First-principles data

[LDA] calcium cobalt silicide CaCo2Si2 in I4/mmm, no. 139, +1% uniaxial strain along [110]: average DOS within approximately ±0.2 eV of the Fermi level = 0.474 states/eV per atom
[HSE06] yttrium indium scandium telluride YInSc2Te2 in P4mm, no. 99, +0.8% biaxial strain in the (001) plane: calculated E_g = 0.00 eV
[r²SCAN+SOC] Pd3Cu intermetallic in P4/mmm, no. 123: average volume per atom = 14.1 Å3/atom
[SevenNet-l3i5 (machine-learned potential)] LaCu2Zn3 intermetallic in P6/mmm, no. 191: enthalpy of formation = -0.32 eV atom⁻¹
[MS2] WC-type MoN in P-6m2, no. 187, +0.75% shear strain between [1-100] and [11-20]: average DOS within approximately ±0.2 eV of the Fermi level = 0.545 states/eV per atom, Fermi-surface average of v_F = 6.379 10⁵ m/s
[WC] barium magnesium antimonide BaMg2Sb2 in I4/mmm, no. 139, on the lattice of BaMg2Bi2: calculated E_g = 0.48 eV
[PET-MAD-S 1.6 (machine-learned potential)] Ba2LaNbO6 in C2/m, +2% uniaxial strain along [100]: lowest Γ-point phonon frequency excluding acoustic modes (imaginary reported as negative) = 39.38 1/cm
[r²SCAN] PbS2Se2Sn3 in C2/m, no. 12: average nearest-neighbor distance around Pb (CN = 6) = 3.012 Å, average nearest-neighbor distance around Sn (CN = 6) = 2.969 Å
[revTPSS] manganese zinc cobalt selenide MnZn2CoSe4 in P-42m, no. 111: magnetization M = 1.00 μ_B/atom
[SOGGA11-X] Ba2BrInO3 in P4/nmm, no. 129, +1% biaxial strain in the (001) plane: calculated lowest direct bandgap = 5.600 eV
[HSE06] Ba2H2O2ClBr in P3m1: calculated E_g = 5.85 eV
[HSE06] Nb2Mn3Sn intermetallic in R-3m, no. 166, on the lattice of Nb2Mn3Ge: calculated E_g = 0.00 eV
[PET-OMat-S+D3(BJ) (machine-learned potential)] GeS3Se3Sn2 in P3m1, no. 156 (remark: without LO-TO splitting): highest optical phonon frequency at Γ = 333 1/cm
[r²SCAN] AsB4P2Sb in Amm2, no. 38, at 10 GPa: unit-cell edge length a = 3.301 Å, lattice constant b = 6.614 Å, c-axis length = 9.408 Å, ρ = 4.881 g cm⁻³, average nearest-neighbor distance = 1.982 Å, smallest first-neighbour distance of antimony = 2.133 Å
[MACE-MPA-0 (machine-learned potential)] MgY2Rh intermetallic in P4/mmm, no. 123: arithmetic mean of the Voigt and Reuss shear moduli = 24.59 GPa, aggregate Young's modulus Y (VRH) = 64.32 GPa, C11 = 91.46 GPa, C12 = 46.76 GPa, C13 = 43.24 GPa, C33 = 63.55 GPa
[rVV10] P4Se3 in Pnma, no. 62 (remark: without LO-TO splitting): highest optical phonon frequency at Γ = 455 1/cm
[WC] vanadium carbide V3C4 in Immm, no. 71: average DOS within approximately ±0.2 eV of the Fermi level = 0.686 states/eV per atom
[HSE12] CoAuSn2 in P-3m1: calculated E_g = 0.00 eV
[r²SCAN] titanium copper telluride Ti6CuTe2 in P-62m, no. 189: average volume per atom = 17.6 Å3/atom
[revTPSS] SnPbHf2O6 in R3m: hole conductivity effective mass (directional harmonic mean) = 1.005 m₀
[B1WC] Hg2GeSiAs4 in I-4, -1% uniaxial strain along [001]: average volume per atom = 24.0 Å3/atom
[PBEsol] AuCl in I41/amd: hole conductivity effective mass (directional harmonic mean) = 0.360 m₀, arithmetic mean of the Voigt and Reuss shear moduli = 3.14 GPa, aggregate Young's modulus Y (VRH) = 8.89 GPa, C11 = 23.96 GPa, C12 = 11.06 GPa
[PBEsol] Cs4S5Se in Cm, no. 8: average volume per atom = 33.2 Å3/atom
[WC] RuAgZnSn intermetallic in F-43m, no. 216, on the lattice of RuRhZnSn: average DOS within approximately ±0.2 eV of the Fermi level = 0.523 states/eV per atom, Fermi-surface average of v_F = 6.134 10⁵ m/s
[AM05] zinc nickel oxide Zn5NiO6 in C2/m, no. 12, +1.5% shear strain between [100] and [010]: maximum spin magnetic moment on a single atom = 1.492 μB
[PBEsol] CaAl2S4 in Cccm: Debye temperature from elastic constants = 389.1 K
[PBEsol] AgAuCs2S4Ti in C222, no. 21, at 1 GPa: static dielectric constant κ = 9.3
[LDA] delafossite CuGaO2, +1% biaxial strain in the (10-10) plane, other dimensions held (remark: without LO-TO splitting): highest optical phonon frequency at Γ = 714 1/cm [experimental value: unstrained CuGaO2 (rhombohedral delafossite, R-3m): highest zone-centre phonon = 729 cm⁻¹ (Raman spectroscopy)]
[PBEsol] GeO8Sn3 in Cmmm, no. 65 (remark: without LO-TO splitting): highest optical phonon frequency at Γ = 755 1/cm
[PBEsol] Ir4NiSi2 in R-3m, +4.5% biaxial strain in the (0001) plane, other dimensions held: average DOS within approximately ±0.2 eV of the Fermi level = 0.666 states/eV per atom, E(ε) − E(0) = 97.14 meV/atom, mean biaxial stress (tension positive) = 22.71 GPa
[rSCAN] lanthanum yttrium sulfide LaYS2 in R3m, no. 160: average DOS within approximately ±0.2 eV of the Fermi level = 0.249 states/eV per atom, Fermi-surface average of v_F = 3.827 10⁵ m/s
[revM06] Ca3N2OZn in P4/mmm, no. 123: calculated E_g = 3.00 eV